First-principles data

According to GGA-PBEsol, Ag12In3Bi in Im-3m has a volume per atom of 18.2 Å3/atom. At the HSE level, TaW7 in Immm shows a volume per atom of 16.0 Å3/atom. At the LDA level, WAu5 in P-62m shows a volume per atom of 16.3 Å3/atom. According to LDA, BaHgAsF in P4/nmm has a volume per atom of 21.8 Å3/atom. According to WC, zinc-blende beryllium selenide (-1% biaxial strain parallel to (111)) has a volume per atom of 16.6 Å3/atom. According to GGA-PBEsol, Nb7Pt in I4/mmm has a volume per atom of 17.1 Å3/atom. At the PET-MAD-S 1.6 (machine-learned potential) level, AgInSe2 in P42/m shows a volume per atom of 33.4 Å3/atom. In experiments on AgInSe2 (I-42d), the volume is 27.27 Å³/atom (diffraction). According to vdW-DF3-opt2, C5H5Br2N in Pca21 has a volume per atom of 12.8 Å3/atom. As measured, it has a volume of 13.58 Å³/atom (297 K, diffraction).